Rb$_{2}$In$_{2}$As$_{2}$O (C2/m, No. 12) by MS2 => calculated energy gap 1.0 eV
YCuTe$_{2}$ (P-3m1, No. 164) by hybrid DFT (HSE06) => calculated energy gap 0.9 eV; vs expt.: band gap = 0.6 eV (low-temperature trigonal, ceramic)
tantalum trialuminide (P4/mmm, No. 123) by hybrid DFT (HSE06) => calculated energy gap 0.0 eV; vs expt.: TaAl3 (I4/mmm): band gap = 0 eV (metallic, no gap)
Cd$_{2}$Be$_{3}$S$_{3}$Se$_{2}$ (Imm2, No. 44) by r2SCAN+rVV10 => calculated energy gap 2.3 eV
NiAlGe (F-43m, No. 216), +2.4% [110] uniaxial strain, lateral dimensions fixed by HSEsol => calculated energy gap 0.0 eV
Te3SeO8 (C2), at 8 GPa by HSEsol => calculated energy gap 4.2 eV
Mo$_{2}$NiRh (Pmm2, No. 25), at the lattice parameters of Mo$_{2}$IrRh by hybrid DFT (HSE06) => calculated energy gap 0.0 eV
MgY2Cu (Cmmm) by DFT (PBEsol) => calculated energy gap 0.0 eV